Simulation summary

monoclinic Hf$_2$Cl$_7$ in C2, #5 by r2SCAN+rVV10 (remark: without LO-TO splitting) => ω$_{max}$(Γ) 376 cm⁻¹
rhombohedral Nb$_2$CS$_2$ in R$\bar{3}$m, #166 by r2SCAN+rVV10 => ΔH$_f$ -1.0 eV/atom
rhombohedral La$_2$Rh$_3$Zn in R$\bar{3}$m, #166 by PBEsol with the coupling to phonons => Sommerfeld coefficient 14.16 mJ/(mol K²)
rhombohedral CsRbBr$_6$ in R$\bar{3}$m, #166 by r2SCAN with independent particles and HSE06's gap, at long wavelengths => Δn(ω→0) in the IPA 0.976, zero-frequency IPA refractive index n(0) 2.02
cubic LaAc$_3$Ni in Pm$\bar{3}$m, #221 by r2SCAN => largest atom-resolved magnetic moment 0.71 Bohr magnetons, μ_0M_s 0.00 T, abs((N_↑ − N_↓)/(N_↑ + N_↓)) at E$_F$ 0.0 %, magnetic energy difference ΔE = E$_{other}$ − E$_{FM}$ (lowest-energy other order) -97.6 meV per magnetic atom
MgTi2N3 in Immm by r2SCAN => ΔH$_f$ -1.7 eV/atom
rhombohedral Ca$_3$Sc$_5$As$_4$ in R$\bar{3}$m, #166 by a learned potential, which relaxed it where DFT didn't => V (MLIP-relaxed) 26.37 Å3/atom, ΔE$_f$ (MLIP-only relaxation) -0.960 eV/atom, MLIP hull distance at the MLIP-optimized geometry 125 meV/atom
BaGa2Br5Cl in P212121 by HSE06 => theoretical energy band gap 4.4 eV
Na2NiP2 in Cmcm by r2SCAN, of the electrons alone, at long wavelengths => birefringence δ 2.264, optical index n 3.830
cubic HgIn$_3$ in Pm$\bar{3}$m, #221 by PBEsol => net magnetization 0.0 μB/atom
orthorhombic GaTeCl in Pmn2$_1$, #31 by r2SCAN+D4 => net magnetization 0.0 μB/atom
hexagonal germanium selenide by HSE06 => theoretical energy band gap 0.3 eV [observed: GeSe (P63mc): optical gap = 0.5 eV (nanostructure, doped, 295 K, synchrotron FTIR absorbance)]
rhombohedral Li$_2$AgAl$_2$ in R$\bar{3}$m, #166 by r2SCAN => net magnetization 0.0 μB/atom
CsBa2Nb3O10 in P4/mmm by r2SCAN => ΔH$_f$ -3.1 eV/atom
cubic Li$_2$RhGe in F$\bar{4}$3m, #216 by isotropic Eliashberg theory in PBEsol => isotropic Eliashberg T$_c$ 0.7 K
Sr3Sc2O5Cl2 in I4/mmm by r2SCAN => cell volume per atom 17 Å3/atom
tetragonal Cs$_2$CaBr$_4$ in I4/mmm, #139 by r2SCAN+rVV10 => highest Γ-point phonon frequency without LO–TO splitting 237 cm⁻¹, wavenumber of the most intense Raman band in the 120–400 cm⁻¹ region 124 cm⁻¹, Raman scattering efficiency of the strongest peak in the 120–400 cm⁻¹ range 24.7 10⁻⁹ per cm and steradian, total Raman scattering efficiency in the 120–400 cm⁻¹ range (excluding LO modes) 24.7 10⁻⁹ per cm and steradian, integrated intensity of the strongest Raman peak between 120 and 400 cm⁻¹ relative to the whole spectrum 70 %
CaF2-type nickel disilicide by r2SCAN => total solar absorptance of a smooth, flat surface 47 %, localized surface plasmon resonance quality factor −ε$_1$/ε$_2$ at 633 nm 0.00, spectral reflectance at 633 nm 40 %, difference in %R between polarizations (λ = 633 nm) 0 points, intermediate-to-maximum principal plasma frequency ratio 1
trigonal Na$_2$TlGe$_3$Cl$_9$ in P3c1, #158 by r2SCAN => cell volume per atom 29 Å3/atom
LuZnSi in P-6m2 by r2SCAN+rVV10 => D$_{calc}$ 8.16 g/cm³, energy relative to competing phases 12 meV/atom, crystal binding energy relative to isolated atoms 4.33 eV/atom, density of states at the Fermi energy 0.33 per eV per atom
cubic Zr$_3$Ga in Pm$\bar{3}$m, #221 by r2SCAN, from the Fermi surface => average plasma frequency 4.05 eV
tetragonal CuAu$_4$ in I4/m, #87 by r2SCAN => net magnetization 0.0 μB/atom
monoclinic Si$_2$P$_4$O$_3$F$_2$ in C2, #5 by r2SCAN => D$_{calc}$ 2.05 g/cm³, energy relative to competing phases 27 meV/atom, crystal binding energy relative to isolated atoms 5.00 eV/atom
orthorhombic tantalum monoboride in Cmcm, #63 by PBEsol => electrical resistivity at 300 K 9 μΩ-cm [observed: resistivity = 100 μΩ cm (orthorhombic, 298 K)]